Simulation summary

In₄Al₂P₂As₃Sb [P1] by r2SCAN → ΔEf -0.4 eV/atom
TaSSe [P21/m], sheet, 1 layer by PET-MAD-S 1.6 (machine-learned potential) (remark: doubtful: it includes the strain energy of another functional's geometry) → ΔEf -1.0 eV/atom
Al₅W [P6₃22] by r2SCAN → ΔEf -0.2 eV/atom
NiCoTi₂Si₂ [Pmn2₁] by PW91 (remark: doubtful: it includes the strain energy of another functional's geometry) → ΔEf -0.8 eV/atom
AlIn2GaTe3Se [Immm] by SevenNet-l3i5 (machine-learned potential) → ΔEf -0.3 eV/atom
InGaSSe [R3m], sheet, 1 layer by PET-OMat-S+D3(BJ) (machine-learned potential) → ΔEf -0.5 eV/atom
ordered ZrSe₁.₅Te₀.₅ [Cm], 2D sheet, 1 monolayer by PBE (remark: doubtful: it includes the strain energy of another functional's geometry) → ΔEf -1.2 eV/atom
BiSbGa2Te6 [Pm], sheet, 1 layer by r2SCAN (remark: doubtful: it includes the strain energy of another functional's geometry) → ΔEf -0.2 eV/atom
ScP [P6₃/mmc] by r2SCAN (remark: doubtful: it includes the strain energy of another functional's geometry) → ΔEf -1.6 eV/atom; vs measured: ScP (Fm-3m): formation enthalpy -343 kJ/mol (298 K, Knudsen effusion at 1767-2209 K)
Sn₂ScKO₆ [Pmm2] by SevenNet-0 (machine-learned potential) → ΔEf -2.0 eV/atom
Ba4ZrTiSn2O12 [I4/mmm] by SCAN (remark: doubtful: it includes the strain energy of another functional's geometry) → ΔEf -3.1 eV/atom
Fe2Co3Ag3 [P4mm] by r2SCAN (remark: doubtful: it includes the strain energy of another functional's geometry) → ΔEf 0.2 eV/atom